First-principles data

Compound  Symmetry  Case  Theory  Remark  Result  expt.
Te  P3121  +0.5% uniaxial strain along [0001]  QSGW  -  computed Eg (direct) 1.165 eV  unstrained Te (P3121): band gap 0.32 eV (300 K, direct)
tetragonal MgScNO  P4/mmm  +2.4% [001] uniaxial strain, lateral dimensions fixed  DFT-HSE06  -  computed Eg (direct) 1.986 eV  -
wurtzite-derived Mg2PN3  -  -  DFT-r2SCAN  -  computed Eg (direct) 5.060 eV  -
monoclinic AlInGa2Sb3As  Cm  -  DFT-PBEsol  doubtful: the gap is so narrow that the bands may be crossed or inverted  computed Eg (direct) 0.100 eV  -
monoclinic CaSe2  C2/c  -  DFT-HSE06  -  computed Eg (direct) 1.381 eV  -
tetragonal CdSiN2  I-42d  (001) in-plane biaxial strain of -2.25%, no out-of-plane cell relaxation  PBE0  -  computed Eg (direct) 4.628 eV  -
monoclinic In2O3  C2/m  -1.5% axial strain in the [100] direction  DFT-HSE06  -  computed Eg (direct) 2.253 eV; strain energy per atom 0.814 meV/atom; stress along the uniaxial loading direction (positive for tension) -1.409 GPa  unstrained In2O3 (cubic bixbyite, Ia-3): band gap 2.7 eV (single crystal, photoemission)
monoclinic CsH2N  Cm  (100) biaxial strain, ε = +1%  DD-PBE0  -  computed Eg (direct) 4.959 eV  -